DFT results

Within OFR2, In4Rh2IrBa [R-3m] is found to have a theoretical band gap of 0.0 eV.
Cs substituting for Rb in RbAgC2 [P4/mmm] (1 in 8) was studied in r²SCAN, where its substitution energy equals 0.0 eV.
Au2Nb [P6/mmm] was studied in HSEsol, where its density of states within about 0.4 eV of the Fermi level equals 0.244 states/eV per atom.
Within rVV10, a sheet of MnNi2S6 [C2/m] (2 layers) (remark: doubtful: the gap is so narrow that the bands may be crossed or inverted) is found to have a theoretical band gap of 0.1 eV.
Within PET-OMat-S (machine-learned potential), ordered CuInTe0.5S1.5 [C2] is found to have a shear modulus (Hill average) of 22.87 GPa, a Young's modulus (Hill average) of 60.56 GPa, a highest zone-centre vibration of the computed cell of 283.6 cm⁻¹, an energy of mixing from CuInS2 and CuInTe2 in the I-42d structure of 25.57 meV/atom, a Poisson's ratio (Hill average) of 0.324 and a longitudinal speed of sound in a polycrystal of 4.167 km/s.
Ga_{Hf}^× (site 1 of 2) in GaHf4AsN2 [P-6m2] (supercell of 32 atoms) was studied in PBEsol, where its mean outward shift of the defect site's first shell of neighbours equals 0.259 Å and its largest shift of a host atom equals 0.259 Å.
Within PBEsol, Fe3Co3Ni [I4mm] is found to have a net magnetic moment of 1.9 μB per atom.
Within SOGGA, Ru_{i}^× in Pt2IrRuLa8 [P2/m] (supercell of 24 atoms) is found to have a density of states within about 0.4 eV of the Fermi level of 0.885 states/eV per atom.
Within r²SCAN, Rh_{Si}^× in Rh3Y2Si [R-3m] (supercell of 24 atoms) is found to have a density of states within about 0.4 eV of the Fermi level of 0.536 states/eV per atom.
Bi_{Ca} in hydrophilite (calcium dichloride) (1-in-8 replacement) was studied in PBEsol, where its lattice constant c equals 4.249 Å and its mean distance from the doped site to its 6 nearest neighbours equals 2.909 Å.
V_{Al}^× (8-fold site) in Al3Ni2Nb [P4/mmm] (24-atom supercell, referenced to the pure elements) was studied in TM (remark: doubtful: it includes the strain energy of another functional's geometry), where its formation energy equals 3.2 eV.
Within HSE06, the (010) face of TiHfSi [Pnma] (d_slab = 3.6 Å) is found to have a theoretical band gap of 0.0 eV.
The (100) face of CoLaBN [P4/nmm] (d_slab = 9.2 Å) was studied in HSEsol+SOC, where its theoretical band gap equals 0.0 eV.
Within HSE06, Nb3Te5 [P1] is found to have a theoretical gap between filled and empty levels of 0.000 eV.
The (010) face of CoV5 [Cmmm] (d_slab = 12.2 Å) was studied in LDA, where its density of states within about 0.2 eV of the Fermi level equals 1.357 states/eV per atom.
Within r²SCAN, Si_{P} in Sr2PAt [R-3m] (1-in-7 replacement) is found to have a substitution energy of 3.1 eV.
A two-dimensional crystal of ordered GaSe0.75S0.25 [C2/m] (1 monolayer) was studied in r2SCAN-L (remark: doubtful: it includes the strain energy of another functional's geometry), where its formation energy equals -0.7 eV per atom.
Within r²SCAN, Sn4Cu4Pt3NiSc4 [P-43m] is found to have a reflectance at 589 nm of 58.16 %, an extinction coefficient at 589 nm of 3.492, a refractive index at 193 nm of 1.512 and an extinction coefficient at 193 nm of 2.389.
Within PBEsol, Se_{N} in AlHf3N [Cmcm] (1-in-6 replacement) is found to have a density of states within about 0.4 eV of the Fermi level of 0.492 states/eV per atom.
Al5Ag4 [I4/mmm] was studied in EAM (force field), where its elastic constant C44 equals 38.65 GPa, its Poisson's ratio (Hill average) equals 0.369, its longitudinal speed of sound in a polycrystal equals 4.789 km/s, its transverse speed of sound in a polycrystal equals 2.182 km/s and its elastic Debye temperature equals 286.6 K.
Within PBEsol, the (010) face of AlIn2Sb3 [Cm] (d_slab = 11.5 Å) is found to have a density of states within about 0.2 eV of the Fermi level of 0.436 states/eV per atom.
Within rev-vdW-DF2, a two-dimensional crystal of tin ditelluride [R-3m] (layer count 2) is found to have a mean distance to the nearest neighbour of 3.023 Å, a height between the outermost atoms of 21.26 Å and a mean spacing of the layers of 11.97 Å.
Within SCAN+rVV10, Rb_{Ba} in B8 baria (1-in-18 replacement) (remark: doubtful: it includes the strain energy of another functional's geometry) is found to have a substitution energy of 3.9 eV.
Within PBEsol, Pb_{In} in InAu2Mg3 [Pmc21] (1-in-4 replacement) is found to have a substitution energy of 0.4 eV.
V_{La}^× (next to 3 As, 1 Bi and 2 Sb) in La4As2SbBi [P2/m] (supercell of 32 atoms) was studied in HSE06, where its density of states within about 0.4 eV of the Fermi level equals 0.156 states/eV per atom.
Within r²SCAN, RbSb [P212121] is found to have a lattice constant a of 7.258 Å, a lattice constant b of 7.409 Å, a lattice constant c of 12.92 Å, a density of 3.962 g/cm³, a mean distance to the nearest neighbour of 3.274 Å and a shortest distance between two atoms of 2.866 Å. As measured, it has a = 7.315, b = 7.197, c = 12.815 Å (on the paper's own axes) and a density of 4.08 g/cm³ (X-ray).
Pd_{Pt} (11-fold site) in AlPt5Hf [P4/mmm] (1-in-20 replacement) was studied in r²SCAN, where its lattice constant a equals 3.996 Å, its lattice constant c equals 7.069 Å, its mean distance from the doped site to its 11 nearest neighbours equals 2.792 Å and its change in volume per atom equals -0.058 %.
Within PBEsol, FeRuLa2Si4 [Amm2] is found to have a bulk modulus of 121 GPa.
Cr4Lu3LaC2Si4 [Amm2] was studied in r²SCAN, where its volume equals 16 Å³ per atom.
The (110) face of face-centered cubic elemental ruthenium (d_slab = 4.0 Å) was studied in PBEsol, where its work function equals 4.5 eV. Experiment gives Ru (hcp, P63/mmc) a work function of 4.71 eV (298 K).
Within LDA, a neutral Cu vacancy (site 2 of 2) in NiCu2Si [I-4m2] (32-atom cell) is found to have a density of states within about 0.4 eV of the Fermi level of 0.442 states/eV per atom.
The (110) face of Ag2AuMg3 [P4/mmm] (d_slab = 9.3 Å) was studied in r²SCAN (remark: doubtful), where its density of states within about 0.2 eV of the Fermi level equals 0.295 states/eV per atom.